At the HSE06, corrected for spin-orbit coupling level, GdPt2 in Fd-3m shows an enthalpy of formation of -1.1 eV atom⁻¹. Experiment gives it a formation enthalpy of -299.9 kJ/mol, or -1.036 eV/atom (powder, direct synthesis calorimetry).
According to vdW-DF3-opt2, red bronze KMo3O9 in C2/m has an enthalpy of formation of -2.2 eV atom⁻¹.
According to optB88-vdW, ilmenite NiO3Ti has an enthalpy of formation of -2.3 eV atom⁻¹. In experiments on it, the formation enthalpy is -2.492 eV/atom (298 K, Kubaschewski's thermochemical tables).
According to r²SCAN+D3, BaMnF4 in Cmc21 has an enthalpy of formation of -3.6 eV atom⁻¹.
At the PBE level, beta-MnS shows an enthalpy of formation of -0.6 eV atom⁻¹. When it is measured, the formation enthalpy is -47.6 kcal/mol (β, sphalerite, 298 K).
At the RPA level, LaNi in Cmcm (based on the r2SCAN crystal structure) shows an enthalpy of formation of -0.2 eV atom⁻¹. Experiment gives LaNi (Cmcm) a formation enthalpy of -49.6 kJ/mol (298 K, high temperature calorimetry).
At the PBE level, Cr2K3P3S12 in P2_1/c (remark: it relaxed far from the starting structure) shows an enthalpy of formation of -0.7 eV atom⁻¹.
At the revPBE+D3 level, FeGa3 in P4_2/mnm shows an enthalpy of formation of -0.3 eV atom⁻¹. In the lab, it shows a formation enthalpy of -99.2 kJ/mol (powder, 298 K, direct synthesis calorimetry).
At the r²SCAN+D3 level, C15 Fe2Zr shows an enthalpy of formation of -0.2 eV atom⁻¹. In the lab, Fe2Zr (Fd-3m) shows a formation enthalpy of -0.259 eV per atom (give or take 0.021, at 298 K, from a review of thermodynamic studies).
At the RPBE level, B3Cd4LuO10 in Cm shows an enthalpy of formation of -1.9 eV atom⁻¹.
According to r²SCAN+rVV10, O4Os in C2/c has an enthalpy of formation of -1.0 eV atom⁻¹. Experiment gives it a formation enthalpy of -394.1 kJ/mol, or -0.8169 eV/atom (yellow, 298 K).
According to BEEF-vdW, F3In in R-3c has an enthalpy of formation of -2.6 eV atom⁻¹. When it is measured, the formation enthalpy is -1189 kJ/mol.